Computed values

When Pt₄IrCe₂Si₃ (space group Ibam) is calculated with r2SCAN, the largest site-resolved magnetic moment is 0.85 Bohr magnetons, the volume magnetization μ0M is 0.00 T, the absolute DOS spin polarization at EF is 0.0 % and the min(E_non-FM) − EFM is -6 meV per magnetic atom. We ran r2SCAN+rVV10 on CuLiO₂ (space group R-3m) and found that its largest site-resolved magnetic moment is 1.01 Bohr magnetons, its volume magnetization μ0M is 0.00 T and its min(E_non-FM) − EFM is -12.9 meV per magnetic atom. When monoclinic Gd₂O₃ is calculated with PBE, the largest site-resolved magnetic moment is 6.78 Bohr magnetons, the volume magnetization μ0M is 0.00 T and the min(E_non-FM) − EFM is -8 meV per magnetic atom. When CuFeO₅As (space group C2/c) is calculated with r2SCAN+U, the largest site-resolved magnetic moment is 4.01 Bohr magnetons, the volume magnetization μ0M is 0.00 T and the min(E_non-FM) − EFM is -45 meV per magnetic atom. When Ir₃OsNi₂ (space group P4/mmm) is calculated with r2SCAN, the largest site-resolved magnetic moment is 0.33 Bohr magnetons, the volume magnetization μ0M is 0.00 T, the absolute DOS spin polarization at EF is 0.0 % and the min(E_non-FM) − EFM is -1 meV per magnetic atom. We ran r2SCAN+rVV10 on MnPTe₃ (space group R-3) and found that its largest site-resolved magnetic moment is 4.38 Bohr magnetons, its volume magnetization μ0M is 0.00 T and its min(E_non-FM) − EFM is -41 meV per magnetic atom. We ran PBE on AlRuVNb (space group F-43m) and found that its largest site-resolved magnetic moment is 2.07 Bohr magnetons, its volume magnetization μ0M is 0.55 T, its absolute DOS spin polarization at EF is 16 % and its min(E_non-FM) − EFM is 27 meV per magnetic atom. We ran r2SCAN on LiEuCu2P2 (space group P-3m1) and found that its largest site-resolved magnetic moment is 6.63 Bohr magnetons, its volume magnetization μ0M is 0.00 T, its absolute DOS spin polarization at EF is 0.0 % and its min(E_non-FM) − EFM is -4 meV per magnetic atom. We ran r2SCAN+U on VBr3 (space group R-3c) and found that its largest site-resolved magnetic moment is 1.93 Bohr magnetons, its volume magnetization μ0M is 0.22 T and its min(E_non-FM) − EFM is 12.8 meV per magnetic atom. When VLaKO₄ (space group P4/nmm) is calculated with r2SCAN+rVV10, the largest site-resolved magnetic moment is 0.67 Bohr magnetons, the volume magnetization μ0M is 0.00 T and the min(E_non-FM) − EFM is -74 meV per magnetic atom. We ran r2SCAN+U on K3MoF6 (space group P21/c) (remark: the magnetic order is undecided) and found that its largest site-resolved magnetic moment is 1.75 Bohr magnetons, its volume magnetization μ0M is 0.20 T and its min(E_non-FM) − EFM is 0.0 meV per magnetic atom. We ran r2SCAN+U on MnNiBi₂O₆ (space group R3) and found that its largest site-resolved magnetic moment is 2.75 Bohr magnetons, its volume magnetization μ0M is 0.49 T and its min(E_non-FM) − EFM is 18 meV per magnetic atom. In experiments on MnNiBi2O6 (C2), the saturation moment per atom is 0.4 μB (bulk). We ran r2SCAN on YMn2Si2 (space group I4/mmm) and found that its largest site-resolved magnetic moment is 2.37 Bohr magnetons, its volume magnetization μ0M is 0.00 T, its absolute DOS spin polarization at EF is 0.0 % and its min(E_non-FM) − EFM is -28 meV per magnetic atom. Experiment gives it an ordered moment of 2.4 μB (for Mn, 80 K, neutron powder diffraction). We ran r2SCAN on TlHgBa₄LiF (space group P4/nmm) and found that its largest site-resolved magnetic moment is 0.09 Bohr magnetons, its volume magnetization μ0M is 0.01 T, its absolute DOS spin polarization at EF is 12 % and its min(E_non-FM) − EFM is 8 meV per magnetic atom. We ran r2SCAN on ZrMoCo4Ga2 (space group P4/mmm) and found that its largest site-resolved magnetic moment is 1.17 Bohr magnetons, its volume magnetization μ0M is 0.44 T, its absolute DOS spin polarization at EF is 98 % and its min(E_non-FM) − EFM is 98 meV per magnetic atom. We ran r2SCAN on VSO₄ (space group Cmcm) and found that its largest site-resolved magnetic moment is 2.24 Bohr magnetons, its volume magnetization μ0M is 0.00 T and its min(E_non-FM) − EFM is -46.4 meV per magnetic atom. When rhombohedral CrCl₃ is calculated with r2SCAN+U (remark: the magnetic order is undecided), the largest site-resolved magnetic moment is 2.76 Bohr magnetons, the volume magnetization μ0M is 0.37 T and the min(E_non-FM) − EFM is 0.0 meV per magnetic atom. When it is measured, the ordered moment is 2.86 μB (single crystal, for Cr, 5.5 K, single-crystal neutron diffraction) and the saturation magnetisation is 0.39 T (BiI3 type). We ran r2SCAN on Cu2O(SeO4) (space group C2/m) and found that its largest site-resolved magnetic moment is 0.63 Bohr magnetons and its volume magnetization μ0M is 0.00 T. We ran PBE on Sn₂MnO₆ (space group P4₂/mnm) and found that its largest site-resolved magnetic moment is 2.45 Bohr magnetons, its volume magnetization μ0M is 0.34 T and its min(E_non-FM) − EFM is 0.0 meV per magnetic atom. We ran r2SCAN+U on MnCoO₃ (space group Cmmm) and found that its largest site-resolved magnetic moment is 2.65 Bohr magnetons, its volume magnetization μ0M is 0.00 T and its min(E_non-FM) − EFM is -46 meV per magnetic atom. Experimentally, MnCoO3 (ilmenite, R-3) has a saturation magnetisation of 0.161 T (298 K). We ran r2SCAN on Ru₂KRbCs₂O₈ (space group P-3m1) and found that its largest site-resolved magnetic moment is 0.79 Bohr magnetons, its volume magnetization μ0M is 0.00 T and its min(E_non-FM) − EFM is -1 meV per magnetic atom. We ran r2SCAN+rVV10 on FeCs₄S₅ (space group P-1) and found that its largest site-resolved magnetic moment is 3.26 Bohr magnetons, its volume magnetization μ0M is 0.00 T and its min(E_non-FM) − EFM is -484.3 meV per magnetic atom. When InMnBr₃ (space group Pnma) is calculated with r2SCAN+U, the largest site-resolved magnetic moment is 4.54 Bohr magnetons, the volume magnetization μ0M is 0.00 T and the min(E_non-FM) − EFM is -1 meV per magnetic atom. We ran r2SCAN on CrAsS (space group P213) and found that its largest site-resolved magnetic moment is 2.86 Bohr magnetons, its volume magnetization μ0M is 0.66 T and its min(E_non-FM) − EFM is 75 meV per magnetic atom. When NaMn2SbPo (space group I41md) is calculated with r2SCAN, the largest site-resolved magnetic moment is 4.21 Bohr magnetons, the volume magnetization μ0M is 0.00 T and the min(E_non-FM) − EFM is -319 meV per magnetic atom. When PdCoLaBaO₆ (space group R-3) is calculated with r2SCAN+U (remark: the magnetic order is undecided), the largest site-resolved magnetic moment is 2.95 Bohr magnetons, the volume magnetization μ0M is 0.18 T and the min(E_non-FM) − EFM is 0.2 meV per magnetic atom. When FeRuB₂O₆ (space group P-1) is calculated with r2SCAN+U, the largest site-resolved magnetic moment is 3.56 Bohr magnetons, the volume magnetization μ0M is 0.00 T and the min(E_non-FM) − EFM is -7 meV per magnetic atom. We ran r2SCAN on CuNi2S4 (space group Fd-3m) and found that its largest site-resolved magnetic moment is 0.51 Bohr magnetons, its volume magnetization μ0M is 0.11 T, its absolute DOS spin polarization at EF is 91 % and its min(E_non-FM) − EFM is 17 meV per magnetic atom. When W₃Mg₂Gd₂O₁₄ (space group C2) is calculated with r2SCAN+U (remark: the magnetic order is undecided), the largest site-resolved magnetic moment is 6.83 Bohr magnetons, the volume magnetization μ0M is 0.63 T and the min(E_non-FM) − EFM is 0.0 meV per magnetic atom. We ran HSE06 on LiNiO2 (space group P21/c) and found that its largest site-resolved magnetic moment is 0.86 Bohr magnetons, its volume magnetization μ0M is 0.00 T and its min(E_non-FM) − EFM is -1 meV per magnetic atom. When ReS2Br8 (space group C2/m) is calculated with r2SCAN+rVV10, the largest site-resolved magnetic moment is 0.45 Bohr magnetons, the volume magnetization μ0M is 0.00 T and the min(E_non-FM) − EFM is -4 meV per magnetic atom. We ran r2SCAN on USb₂ (space group P4/nmm) and found that its largest site-resolved magnetic moment is 2.30 Bohr magnetons, its volume magnetization μ0M is 0.00 T, its absolute DOS spin polarization at EF is 0.0 % and its min(E_non-FM) − EFM is -42 meV per magnetic atom. Experimentally, USb2 (P4/nmm) has an ordered moment of 1.9 μB (ZrSiS type, for U).